DFT results

Experimentally, AlN (P63mc) has a volume of 10.43 Å³/atom (diffraction). cubic AlN [F$\bar{4}$3m] was studied in DFT (r2SCAN), where its volume equals 10.4 Å3/atom.

Within DFT (PBE), Cl incorporated on the Se sublattice in ordered ZnS$_{0.75}$Se$_{0.25}$ [Amm2] (1 in 4) is found to have a lattice parameter along the a axis of 3.920 Å, a unit-cell edge length b of 7.853 Å, a unit cell dimension c of 11.11 Å, a mean distance between the dopant and its 4 nearest neighbours of 2.603 Å and a relative change in mean atomic volume of 1.752 %.

Within DFT (PBE), LaAg$_2$Mg [Fm$\bar{3}$m] is found to have a density of electronic states g(E) within roughly 0.4 eV on either side of the Fermi level of 0.740 states/eV per atom.

The (010) surface of FeNiB2 [Pmc21] (7.8 Å film) was studied in DFT (PBEsol) (remark: doubtful), where its density of electronic states g(E) within roughly 0.2 eV on either side of the Fermi level equals 0.790 states/eV per atom.

Within hybrid DFT (HSE06), the (0001) surface of 4H-Ge (6.6 Å film, hydrogen-capped) is found to have a valence band maximum below the vacuum level of 4.99 eV.

A neutral Te vacancy in Al$_4$TeSe$_2$S [P3m1] (32-atom cell, from the pure elements) was studied in SevenNet-l3i5+D3(BJ) (machine-learned potential), where its defect formation energy equals 1.52 eV.

Within DFT (LDA), the (11-20) surface of In2PSb [R3m] (8.9 Å film) is found to have a theoretical bandgap of 0.99 eV.

Within DFT (PBE), the (100) surface of BaCuCoAs$_2$ [I$\bar{4}$m2] (8.3 Å film) is found to have a magnetic moment of 0.16 μB/atom.

A neutral Ga-on-As antisite (next to 1 Al and 3 Ga) in Ga$_2$AlAs$_3$ [P3m1] (54-atom cell) was studied in hybrid DFT (HSE06), where its maximum local spin moment equals 0.287 μ_B.

Within DFT (PBEsol), the (11$\bar{2}$0) surface of IrCoSi$_4$ [R$\bar{3}$m] (7.7 Å film) is found to have an average distance from each atom to its closest neighbor of 2.299 Å, a z$_{max}$ − z$_{min}$ of the slab's atomic positions of 5.868 Å and a closest atom–atom distance of 2.232 Å.

Within PET-OMat-S (machine-learned potential), the (11$\bar{2}$0) surface of ordered In$_{0.5}$Al$_{0.5}$N [P3m1] (5.0 Å film) is found to have a specific surface energy of 1.48 J/m².

In experiments on Sr2MgSi2O7 (P-421m), the formation enthalpy is -921.74 kcal/mol (298 K). Within SevenNet-l3i5 (machine-learned potential), Sr-åkermanite (Sr$_2$MgSi$_2$O$_7$) [P$\bar{4}$2$_1$m] is found to have a formation enthalpy of -2.99 eV per atom.

InSc$_3$O$_6$ [R3] was studied in MACE-MPA-0 (machine-learned potential), where its elastic modulus C$_{44}$ equals 76.44 GPa, its highest phonon frequency at q = 0 for the cell used in the calculation equals 606.7 cm^-1, its Hill-averaged Poisson ratio equals 0.298, its polycrystalline longitudinal sound velocity equals 7.548 km/s, its polycrystalline transverse sound velocity equals 4.048 km/s and its elastic Debye temperature θ$_D$ equals 582.9 K.

The (11$\bar{2}$0) surface of InGaAlAs$_3$ [P3m1] (6.2 Å film) was studied in DFT (PBEsol), where its specific surface energy equals 0.69 J/m².

Within DFT (r2SCAN), Hf2Au [I4/mmm] (remark: doubtful: it includes the strain energy of another functional's geometry) is found to have a formation enthalpy of -0.47 eV per atom.

Within DFT (PBEsol), ZrTi3S6O2 [Amm2] is found to have a formation enthalpy of -1.68 eV per atom.

Within MEAM (force field), the (110) surface of FeCoNi$_2$ [Pmm2] (4.1 Å film) is found to have a specific surface energy of 1.80 J/m².

Experiment gives HfN (Fm-3m) a volume of 11.53 Å³/atom (diffraction). Within DFT (r2SCAN), B1 HfN is found to have a volume of 11.6 Å3/atom.

The (010) surface of Zr2SiGe [Pmn21] (21.0 Å film) was studied in DFT (r2SCAN) (remark: doubtful: it includes the strain energy of another functional's geometry), where its specific surface energy equals 2.19 J/m².

Measurements on Te (hexagonal, P3121) find a work function of 4.95 eV. Within rSCAN, the (10$\bar{1}$1) surface of Te-I (18.9 Å film) (remark: doubtful: the cells may differ in a second way, such as a distortion that only some of them made, so their differences needn't come from the stated change) is found to have a vacuum work function of 4.92 eV.

In the lab, BaCr2As2 (I4/mmm) shows an ordered moment of 1.88 μB (ThCr2Si2 type tetragonal, for Cr, 2 K, powder neutron diffraction). BaCr$_2$As$_2$ [I4/mmm] was studied in DFT (PBEsol) (remark: not the ground state), where its density of electronic states g(E) within roughly 0.2 eV on either side of the Fermi level equals 0.812 states/eV per atom, its spin polarization near the Fermi level equals -8.63 % and its maximum local spin moment equals 2.028 μ_B.

Within DFT (LDA), the (101) surface of Y2BiO2 [I4/mmm] (11.1 Å film) (remark: doubtful: it includes the strain energy of another functional's geometry) is found to have a specific surface energy of 1.14 J/m².

Within DFT (PBE), PdNiSi$_2$ [P2$_1$/m] is found to have a density of electronic states g(E) within roughly 0.2 eV on either side of the Fermi level of 0.311 states/eV per atom.

Within hybrid DFT (HSE06), the (11$\bar{2}$0) surface of ordered Ga$_{0.2}$Al$_{0.8}$Sb [R3m] (8.7 Å film) is found to have an electron affinity (EA) of 3.95 eV.